At the GW (G₀W₀@PBE) level, hexagonal MoWTe₄ (P-6m2, No. 187) shows a calculated bandgap energy of 1.06 eV. At the PBE0@PBE level, In2GaAlO6 (R3) (-0.8% biaxial strain in the (0001) plane) shows a calculated bandgap energy of 4.21 eV. According to r²SCAN, cubic Co₄NbTi (F-43m, No. 216) has a calculated bandgap energy of 0.00 eV. According to r²SCAN, tetragonal MgBa₃P₂O (P4/mmm, No. 123) (on the lattice of Ba3CdP2O) has a calculated bandgap energy of 0.91 eV. According to GW (G₀W₀@PBE), C40 CrSi₂ (P6₂22, No. 180) has a calculated bandgap energy of 0.47 eV. When CrSi2 (P6222) is measured, the band gap is 0.35 eV (C40 hexagonal, indirect). According to LDA, AlB2N3 (P63mc) (-0.5% biaxial strain in the (0001) plane) has a calculated bandgap energy of 3.49 eV. At the PBEsol0 level, ferroelectric TaLiO₃ (R3c, No. 161) (-1.2% biaxial strain in the (0001) plane) shows a calculated bandgap energy of 6.10 eV. In experiments on unstrained TaLiO3 (R3c), the band gap is 4.53 eV (powder, diffuse reflectance). According to PBE0@PBE, rhombohedral SnBaO₃ (R-3c, No. 167) has a calculated bandgap energy of 3.32 eV. In the lab, SnBaO3 (cubic perovskite, Pm-3m) shows a band gap of 2.95 eV (single crystal, optical transmission). At the HSE06 level, hexagonal TiSrO₃ (P6₃/mmc, No. 194) (+2% uniaxial strain along [1-100], other dimensions held) shows a calculated bandgap energy of 3.31 eV. In experiments on unstrained TiSrO3 (perovskite, Pm-3m), the band gap is 3.3 eV. At the HSE06@PBE level, trigonal ZnCdSSe (P3m1, No. 156) (+3% biaxial strain in the (11-20) plane) shows a calculated bandgap energy of 1.28 eV. In the lab, Cd0.5Zn0.5S0.5Se0.5 (wurtzite, P63mc) shows a band gap of 2.43 eV (film, 300 K, optical transmission). At the PBEsol level, WC-type NbN (+2.4% biaxial strain in the (10-10) plane) shows a calculated bandgap energy of 0.00 eV. In experiments on unstrained NbN (phase not stated), the band gap is 0 eV (a metal, no gap). According to LDA, ZrGe2SiO8 (Cmm2) has a calculated bandgap energy of 2.02 eV. At the HSE06 level, orthorhombic PbCs₂O₃ (Cmcm, No. 63) shows a calculated bandgap energy of 2.93 eV. At the r2SCAN+rVV10 level, orthorhombic Ti₂ZrPb₃O₉ (Cmm2, No. 35) (+4.5% shear strain between [010] and [100]) shows a calculated bandgap energy of 2.57 eV. According to LDA, HfMo (P-6m2) has a calculated bandgap energy of 0.00 eV. According to PBE, tetragonal Al₅Cu₃Ni₂ (P4/mmm, No. 123) (+3% shear strain between [001] and [100]) has a calculated bandgap energy of 0.00 eV. At the r²SCAN level, tetragonal Pd₄Sr₂As₂SbP (P4mm, No. 99) (+2.4% biaxial strain in the (100) plane, other dimensions held) shows a calculated bandgap energy of 0.00 eV. At the HSE06 level, trigonal Ga₄TeSe₃ (P-3m1, No. 164) (P-3m1 order with 17% unlike pairs) shows a calculated bandgap energy of 1.36 eV. At the LDA level, WMn2Sn (Fm-3m) (+3.6% biaxial strain in the (001) plane) shows a calculated bandgap energy of 0.00 eV. According to HSE06@PBE, monoclinic YLa₃O₆ (Cm, No. 8) has a calculated bandgap energy of 5.74 eV. At the HSE06 level, α-SrSi₂ (remark: doubtful: the step to a band edge, which was taken from another method's bands, may not hold here) shows a calculated bandgap energy of 0.00 eV. When it is measured, the band gap is 0.04 eV (SrSi2 type, thermal gap from carrier density at 180-300 K, Hall carrier density). At the LDA level, orthorhombic NbTaAl₂O₈ (Pnc2, No. 30) shows a calculated bandgap energy of 2.82 eV. According to HSE06, monoclinic Sn₂Ge₃Se₅ (C2/m, No. 12) (remark: doubtful: the gap is so narrow that the bands may be crossed or inverted) has a calculated bandgap energy of 0.02 eV. Experiment gives Sn0.40Ge0.60Se (Pnma) a band gap of 1.05 eV (nanostructure, diffuse reflectance). According to GW (G₀W₀@LDA), hexagonal MoWS₄ (P-6m2, No. 187) (+3.6% uniaxial strain along [0001], other dimensions held) has a calculated bandgap energy of 1.49 eV. Experiment gives unstrained MoWS4 (alloy, P63/mmc) a band gap of 1.4 eV (photoluminescence at ambient conditions).